Calculated properties

At the DFT (PBEsol) level, In2Al3As2Sb3 (Imm2) (on the lattice of In2Ga3As2Sb3) (remark: without LO-TO splitting) shows a highest optical phonon frequency at Γ of 338 cm-1.

According to DFT (r2SCAN), Sc2IrGa (Fm-3m) (remark: without LO-TO splitting) has a highest optical phonon frequency at Γ of 254 cm-1.

At the r²SCAN+D3(BJ) level, ZrTi2Te6 (No. 162) (remark: without LO-TO splitting) shows a highest optical phonon frequency at Γ of 256 cm-1.

According to HISS, Cs2SeI4 (No. 139) (remark: without LO-TO splitting) has a highest optical phonon frequency at Γ of 130 cm-1.

At the PET-OMat-S (machine-learned potential) level, double perovskite Sr2AlTaO6 (Fm-3m) (+1.2% uniaxial strain along [001]) (remark: without LO-TO splitting) shows a highest optical phonon frequency at Γ of 829 cm-1.

In experiments on unstrained Sb2O3 (Pccn), the highest zone-centre phonon is 683.3 cm⁻¹ (powder, Raman). According to rVV10, Sb2O3 (No. 14) (-2.4% biaxial strain in the (010) plane) (remark: without LO-TO splitting) has a highest optical phonon frequency at Γ of 592 cm-1.

Measurements on unstrained PtCoO2 (delafossite, R-3m) find a highest zone-centre phonon of 728 cm⁻¹ (A1g, highest of Raman-active modes only, Raman scattering). At the hybrid DFT (HSE06) level, PtCoO2 delafossite (+2.4% biaxial strain in the (0001) plane) (remark: without LO-TO splitting) shows a highest optical phonon frequency at Γ of 764 cm-1.

According to MACE-MPA-0 (machine-learned potential), ZnAg2TiS4 (I-4) (remark: without LO-TO splitting) has a highest optical phonon frequency at Γ of 366 cm-1.

Experiment gives S (orthorhombic (rhombic), Fddd) at ambient pressure a highest zone-centre phonon of 473 cm⁻¹ (polycrystal, 300 K, Raman-active Ag internal mode, Raman scattering). According to DFT-LDA, S (Cmcm) (at 2 GPa) (remark: without LO-TO splitting) has a highest optical phonon frequency at Γ of 714 cm-1.

According to DFT (r2SCAN), Ga2Al3P5 (R3m) (at 4 GPa) (remark: without LO-TO splitting) has a highest optical phonon frequency at Γ of 493 cm-1.

At the r²SCAN+rVV10 level, GeSb2Se4 (No. 166) (remark: without LO-TO splitting) shows a highest optical phonon frequency at Γ of 210 cm-1.

At the DFT (r2SCAN) level, Ca2BiSb2 (No. 71) (remark: without LO-TO splitting) shows a highest optical phonon frequency at Γ of 182 cm-1.